First-principles data

* cubic CuAlC₄N₄ in P4̄3m: LAK mean atomic volume 20.0 A^3/atom
* trigonal Cd₃SSe₂ in P3m1: SevenNet-l3i5+D3(BJ) (machine-learned potential) mean atomic volume 27.6 A^3/atom
* tetragonal LuVNO in P4/mmm: HSE mean atomic volume 11.9 A^3/atom
* rhombohedral Zr₃O in R3̄c, uniaxial [112̄0] strain of +0.75%: LDA mean atomic volume 17.1 A^3/atom; vs expt.: unstrained Zr3O (R-3c): volume 17.83 Å³/atom (diffraction)
* trigonal SbGaN₂ in P3̄m1: GGA-PBEsol mean atomic volume 13.2 A^3/atom
* monoclinic CrTiN₂ in Cm: GGA-PBEsol mean atomic volume 8.9 A^3/atom
* Ca5PdCd4 in P4/mmm: r²SCAN mean atomic volume 26.4 A^3/atom
* Cu2TeBr6 in R-3: MACE-MPA-0+D3(BJ) (machine-learned potential) mean atomic volume 28.1 A^3/atom
* A15 V₃Ge: r²SCAN mean atomic volume 13.3 A^3/atom; vs expt.: volume 13.48 Å³/atom (diffraction)
* monoclinic Mo₇Ni in P2/m: MACE-MPA-0 (machine-learned potential) mean atomic volume 15.1 A^3/atom
* cubic K₂ZrPoO₆ in Fm3̄m: AM05 mean atomic volume 14.3 A^3/atom
* tetragonal MnNi₂Mg₃ in P4/mmm: MACE-MPA-0 (machine-learned potential) (remark: not the ground state) mean atomic volume 15.3 A^3/atom
* hexagonal ZrS₂ in P6₃mc, biaxially strained by -1% in the (0001) plane: rev-vdW-DF2 mean atomic volume 22.3 A^3/atom
* wurtzite CdTe in P6₃mc, biaxially strained by +1.6% in the (101̄0) plane: GGA-PBEsol mean atomic volume 34.4 A^3/atom; vs expt.: unstrained CdTe (F-43m): volume 34.01 Å³/atom (diffraction)
* monoclinic K₂Au₂ZrTe₄ in P2, C222-type order, 50% pairs of dissimilar atoms: GGA-PBEsol mean atomic volume 31.2 A^3/atom
* monoclinic C₅H₂BrI₂N in P2₁/c: HSE06+D3(BJ) mean atomic volume 18.0 A^3/atom; vs expt.: volume 18.93 Å³/atom (299 K, diffraction)
* monoclinic HfTiVSe₆ in Cm, uniaxial [010] strain of -1.5%: rev-vdW-DF2 mean atomic volume 21.9 A^3/atom
* orthorhombic AgZn₅ in Cmmm, biaxially strained by -2.4% in the (001) plane: r²SCAN mean atomic volume 14.4 A^3/atom
* Bi2SSe2 in R3m: rev-vdW-DF2 mean atomic volume 28.0 A^3/atom
* tetragonal TaFePt₂ in I4/mmm, parallel spin alignment: r²SCAN mean atomic volume 14.9 A^3/atom
* orthorhombic Ti₃SiGe in Cmcm: LDA mean atomic volume 15.7 A^3/atom
* HfV2WO10 in P4: PET-MAD-S 1.6 (machine-learned potential) mean atomic volume 13.2 A^3/atom
* AuIn2SnBi in P3m1, -1.5% biaxial strain in the (0001) plane: GGA-PBEsol mean atomic volume 26.5 A^3/atom
* tetragonal Fe₅Pt₄Ni in P4/mmm, uniaxial [001] strain of +1.5%: HSE (remark: doubtful: the cell isn't fully relaxed) mean atomic volume 13.7 A^3/atom
* monoclinic LiLa₂RuO₆ in P2₁/c, biaxially strained by +1.2% in the (001) plane: r²SCAN mean atomic volume 12.5 A^3/atom; vs expt.: unstrained LiLa2RuO6 (P21/c): volume 12.20 Å³/atom (diffraction)
* orthorhombic Pb₂GeMgTe₄ in Cmmm, at 6 GPa: SOGGA mean atomic volume 26.8 A^3/atom
* tetragonal Y₂Cu₄Bi₅ in I4/mmm: PET-OMAD-S (machine-learned potential) mean atomic volume 22.5 A^3/atom
* PtRhCo8 in P4/m: GGA-PBEsol mean atomic volume 11.3 A^3/atom
* tetragonal Ba₄Zn₆AlTlSn₈ in I4̄2m: HSE mean atomic volume 26.8 A^3/atom
* In4ZrTe4 in P-1, +1% uniaxial strain along [001]: r²SCAN mean atomic volume 32.9 A^3/atom
* tetragonal Y₄Sc₃ in I4/mmm: PET-OMat-S (machine-learned potential) mean atomic volume 29.0 A^3/atom
* cubic ordered Zr₀.₇₅Ti₀.₂₅O₂ in P4̄3m: r²SCAN mean atomic volume 10.9 A^3/atom